* Ti2Ru3RhAl2 (space group P4/mmm), +1% biaxial strain in the (001) plane: DFT (PBEsol) V/N 14.0 Å^3/atom
* C54 titanium disilicide (space group Fddd), uniaxial strain ∥ [010]: +2.4%: DFT (PBE) cell length a 4.796 Å, lattice constant b 8.460 Å, lattice constant c 8.553 Å, calculated density 3.983 g/cm³, mean nearest-neighbor separation 2.543 Å, smallest first-neighbour distance of silicon 2.534 Å; vs experiment: TiSi2 (Fddd): a = 4.8, b = 8.268, c = 8.552 Å (diffraction, on the paper's own axes); unstrained TiSi2 (Fddd): density 4.043 g/cm³
* Ti8Al4CN3 (space group P-3m1), +1% biaxial strain parallel to (0001): DFT (r2SCAN) mean density of states in a window of roughly ±0.4 eV centred on EF 0.427 states/eV per atom, energy difference ΔE with respect to the unstrained lattice 2.601 meV atom⁻¹, half-trace of the in-plane stress tensor (compression negative) 3.249 GPa
* rubidium trisulfide (Rb2S3) (space group Cmc21): PET-OMat-S (machine-learned potential) V/N 32.1 Å^3/atom; vs experiment: volume 30.28 Å³/atom (diffraction)
* ordered CsGeCl1.5Br1.5 (space group Cm): SevenNet-0 (machine-learned potential) formation enthalpy -1.34 eV per atom
* W3MoS2Te6 (space group Pm), at 4 GPa: PBE+D3(BJ) mean density of states in a window of roughly ±0.4 eV centred on EF 0.320 states/eV per atom
* ordered In0.75Ga0.25Te0.5Se0.5 (space group P3m1), under biaxial strain of +1.6% in the (0001) plane, other dimensions fixed: HSE06@PBE (remark: doubtful: the step to a band edge, which was taken from another method's bands, may not hold here) calculated VBM–CBM gap 0.00 eV
* ordered Sn0.25Si0.75O2 (space group C2), -1% biaxial strain parallel to (001): PET-OMat-S (machine-learned potential) V/N 16.0 Å^3/atom